Computed values

Formula  Symmetry  System  Theory  Remark  Result  lab value
Sr2FeTaO6  P21/c, no. 14  -  TASK  not the ground state  net magnetic moment 0.5 μB/atom  -
Sc4TaP4N  Immm, no. 71  -  vdW-DF2  -  density of states within about 0.4 eV of the Fermi level 0.304 states/eV per atom  -
karrooite (MgTi2O5)  Cmcm  Na substituting for Mg, 1 in 6  LC-ωPBE  -  net spin moment of the cell 1 μB; largest spin moment on one atom 0.246 μB  -
Ti2Cr2CN3 (11-20)  R-3m, no. 166  5.9 Å film  DFT-PBEsol  doubtful  density of states within about 0.2 eV of the Fermi level 0.555 states/eV per atom; largest spin moment on one atom 0.827 μB; spin polarisation near the Fermi level -8.13 %  -
NiSbAs (100)  Pmn21, no. 31  9.3 Å film  DFT-PBEsol  -  density of states within about 0.2 eV of the Fermi level 0.470 states/eV per atom  -
Na3SmBr6  R-3  -  DFT-PBEsol  -  lattice constant a 7.377 Å; lattice constant c 20.22 Å; density 3.653 g/cm³; mean distance to the nearest neighbour 2.868 Å; shortest distance between two atoms 2.843 Å  a = 7.408, c = 19.989 Å (single crystal, single-crystal XRD)
Mn2Fe3Pd3Ni2 (110)  P4mm, no. 99  5.7 Å film  DFT-PBEsol  not the ground state  mean distance to the nearest neighbour 2.493 Å; distance between the film's outermost nuclei 4.223 Å; shortest distance between two atoms 2.335 Å  -
Sb4SiSe7S  R3m, no. 160  -  DFT-HSE06  -  median energy of the optical transitions 4.006 eV; energy of mixing from Sb4SiSe8 and Sb4SiS8 in the F-43m structure -4.442 meV/atom  -
SrCa2Zn2  I4/mmm, no. 139  -  DFT-HSE06  -  computed band gap 0.0 eV  -
YB  Cmcm  neutral B vacancy, 36-atom cell, B-rich  DFT (LDA)  doubtful: it includes the strain energy of another functional's geometry  formation energy 2.5 eV  -
TiVN  P3m1  (11-20) surface, 5.8 Å film  DFT-r2SCAN  doubtful  density of states within about 0.2 eV of the Fermi level 0.612 states/eV per atom; spin polarisation near the Fermi level 8.89 %; largest spin moment on one atom 1.433 μB  -
BaAl2Te4 (101)  P4/nbm, no. 125  7.8 Å film  DFT-PBEsol  -  electron affinity 3.5 eV  -